Calculated properties

| Crystal | Symmetry | System | Theory | Theoretical band gap E<sub>g</sub> [eV] | observed |
|---|---|---|---|---|---|
| Bi<sub>2</sub>CaS<sub>4</sub> | R-3m | - | HSE06+D3 | 2.00 | - |
| Sc3Pd2 | P4/mmm | (110) surface, 4.6 Å film | HSE06 | 0.00 | - |
| Ni3Sn-type La3Al | P63/mmc | - | LDA | 0.00 | band gap 0 eV (a metal, no gap) |
| Pd2Au3CuSn6 | C2/m | (110) surface, 8.2 Å film | HSE06 | 0.00 | - |
| CoSn | P63/mmc | - | r2SCAN | 0.00 | CoSn (P6/mmm): band gap 0 eV (metallic, no gap) |
| Ta<sub>3</sub>Sr<sub>3</sub>BaNaO<sub>12</sub> | R-3m | - | HSE06 | 4.65 | - |
| Rh<sub>2</sub>LaP<sub>2</sub> | P4/nmm | (100) surface plane, 10.4 Å film | HISS | 0.00 | - |
| BiAlSr<sub>2</sub>O<sub>6</sub> | I4/m | - | r2SCAN+rVV10 | 1.46 | - |